DFT results

Calculations on MgCd3Te4 (space group Pm-3m) with GGA-PBEsol yield a density of states within about 0.4 eV of the Fermi level of 0.416 states/eV per atom and an energy of mixing from CdTe and MgTe in the Fm-3m structure of 7.552 meV/atom. Calculations on Y2HfN3 (space group P-3m1) with SevenNet-l3i5 (machine-learned potential) yield a formation energy of -1.76 eV/atom. With DD-r2SCANH, we obtain for Sn substituting for Bi in GdBi2O4Cl (space group P4/mmm) (under -3% of biaxial strain in the (001) plane, 12.5% Sn) a calculated gap between filled and empty levels of 2.045 eV, a net spin moment of the cell of 27 μB and a largest spin moment on one atom of 6.900 μB. Calculations on La2SiBr2 (space group C2/m) with MACE-MPA-0+D3(BJ) (machine-learned potential) yield a bulk modulus of 23 GPa. Calculations on Hg2Zn3S2Te3 (space group Imm2) with PET-OMat-S+D3(BJ) (machine-learned potential) yield a volume of 27.0 Å³/atom. With GGA-PBEsol, we obtain for the (100) facet of YAgSe2 (space group P-421m) (t_film = 6.6 Å) a surface energy of 0.52 J/m2. With r2SCAN meta-GGA, we obtain for In2CS (space group P-4m2) a volume of 20.8 Å³/atom. With r2SCAN meta-GGA, we obtain for Zn substituting for Cd in CdHg3Se4 (space group I-42m) (1 in 4) a calculated gap between filled and empty levels of 0.000 eV. Calculations on a two-dimensional structure of 1T-VBr2 (1L nanosheet) with DFT-LDA (remark: not the ground state) yield a net magnetic moment of 1.00 μB/atom. Calculations on cadmium on the yttrium site in perovskite YGaO3 (space group Pnma) (1 out of 8) with r2SCAN meta-GGA yield a substitution energy of 8.62 eV. Calculations on the (110) facet of Ti3Mo (space group Imma) (t_film = 4.5 Å) with EAM (force field) (remark: doubtful) yield a surface energy of 1.51 J/m2. Calculations on the (001) facet of LaZr8 (space group I4/mmm) (t_film = 9.0 Å) with HSE06 hybrid DFT (remark: doubtful) yield a density of states within about 0.2 eV of the Fermi level of 1.325 states/eV per atom. With r2SCAN meta-GGA, we obtain for CaMg2N2 (space group P-3m1) a lattice constant a of 3.530 Å and a lattice constant c of 6.058 Å. In experiments on it, a = 3.54, c = 6.091 Å. Calculations on LaYTl2S4 (space group P2/m) with r2SCAN meta-GGA yield a lattice constant a of 7.193 Å, a lattice constant b of 4.147 Å and a lattice constant c of 7.837 Å. With r2SCAN meta-GGA, we obtain for the (100) facet of Mg4MnSTe4 (space group I-4) (t_film = 4.9 Å) an ionization energy of 5.66 eV. With r2SCAN+rVV10, we obtain for BaPbVO4 (space group Cmcm) a net magnetic moment of 0.14 μB/atom.